Cs2ZnGe3S8 (P21/c) was studied in RPBE (remark: it relaxed far from the starting structure), where its unit-cell parameter a equals 7.524 Å, its lattice constant b equals 17.587 Å, its length of lattice vector c equals 16.712 Å and its β equals 119.55 degrees.
A15 V$_3$Ge (Pm$\bar{3}$n) was studied in vdW-DF2, where its bulk modulus B$_0$ equals 160 GPa. In the lab, it shows a bulk modulus of 170 GPa (300 K).
Within revPBE+D3, Mn2O3 (Pbca) (remark: D3 may have made this false) is found to have a m$_{spin}$(Mn) of 3.23 μB. As measured, it has an ordered moment of 3.5 μB (for Mn, 2 K, neutron powder diffraction).
galenobismutite (PbBi$_2$S$_4$) was studied in optB86b-vdW, where its calculated E$_g$ (direct) equals 1.12 eV.
Within r2SCAN, corrected for spin-orbit coupling, Cs$_2$Cd$_3$Te$_4$ (Ibam) is found to have a formation enthalpy of -0.9 eV/atom.
Tl$_3$PS$_4$ (Pnma) was studied in DFT-HSE06, where its unit-cell parameter a equals 9.047 Å, its lattice constant b equals 11.138 Å and its length of lattice vector c equals 9.206 Å. Measurements on it find a = 8.733, b = 10.849, c = 8.959 Å (diffraction, on the paper's own axes).
Within DFT-HSE06, NaSb (P21/c) is found to have a unit-cell parameter a of 6.801 Å, a lattice constant b of 6.336 Å, a length of lattice vector c of 12.493 Å and a β of 117.62 degrees. Experiment gives it a = 6.8, b = 6.34, c = 12.48 Å (experimental cell quoted from Crystal Structures 1, on the paper's own axes).
ErVO$_4$ (I4$_1$/amd) was studied in DFT-PBEsol, where its formation enthalpy equals -3.1 eV/atom.
Within r2SCANh, Ag$_2$In$_2$GeSe$_6$ (Cc) is found to have a calculated VBM–CBM gap of 1.5 eV. In experiments on Ag2In2GeSe6 (Cc), the band gap is 1.62 eV (100 K, optical absorption edge).
Within BLYP, full-Heusler Ni2HfSn (Fm-3m) is found to have a unit-cell parameter a of 6.382 Å. In experiments on it, a = 6.24 Å (diffraction).
Within r2SCAN+D4, ZnGa$_2$O$_4$ spinel is found to have a maximum phonon frequency at Γ with the non-analytical term correction of 717 1/cm.
M'-type YTaO$_4$ was studied in DFT-HSE06, where its calculated VBM–CBM gap equals 5.8 eV. In experiments on it, the optical gap is 5.1 eV (at an unstated temperature, from absorption and luminescence, on a powder).